Within r²SCAN, Ti2Co3Sn2 in R3m, No. 160 is found to have a bulk modulus B of 150 GPa.

Ni5Ga6 in Immm, No. 71 was studied in r²SCAN, where its calculated energy band gap equals 0.00 eV.

Within GGA-PBEsol, the (11-21) surface plane of Ti5Si3C in P63/mcm, No. 193 is found to have an E_surf of 2.59 J m-2.

La3Ga in Pm-3m was studied in r²SCAN (remark: the magnetic order is undecided), where its maximum atomic magnetic moment μ_max equals 0.09 μ_B, its magnetisation μ0M equals 0.04 T, its magnitude of the spin polarization at the Fermi level equals 13 % and its energetic preference for ferromagnetism over the lowest-lying alternative ordering equals 1 meV per magnetic atom.

Within r²SCAN+rVV10, the (1 0 0) surface plane of cubic barium stannate in Pm-3m, No. 221 (remark: from the mean of two faces 2.0 eV apart) is found to have an E_vac − E_CBM (semilocal DFT) of 3.40 eV and an E_vac − E_VBM (semilocal DFT) of 5.05 eV. When BaSnO3 (Pm-3m) is measured, the electron affinity is 3.91 eV and the ionisation energy is 7.01 eV.

Within RPBE, the (1 1 1) surface plane of FePd6Au in Fm-3m, No. 225 is found to have a H adsorption energy (RPBE) of -0.46 eV, a S adsorption energy (RPBE) of -1.33 eV and a ΔE_H* − ΔE_S* (RPBE) of 0.87 eV.

Zr3TiO8 in Fmm2, No. 42 was studied in r²SCAN, where its calculated energy band gap equals 3.85 eV.

Within r²SCAN+rVV10, a neutral Te vacancy in K2HgSnTe4 in I-42m (Te-rich) is found to have a defect formation energy of 1.17 eV.

Within r²SCAN, beta-tin is found to have a calculated energy band gap of 0.00 eV. Measurements on Sn (I41/amd) find a band gap of 0 eV (a metal, no gap).

umangite (Cu3Se2) was studied in r²SCAN (remark: the magnetic order is undecided), where its magnetic moment equals 0.11 Bohr magnetons per atom.

Within r²SCAN, Sm5TlGa2 in I4/mcm (no spin) is found to have a crystallographic density Dx of 8.10 g cm⁻³ and a D(EF) of 0.772 per eV per atom.

Within HSE06, Sm3BiO6 in Ia-3, No. 206 (remark: 4f levels left out) is found to have a calculated energy band gap of 3.51 eV.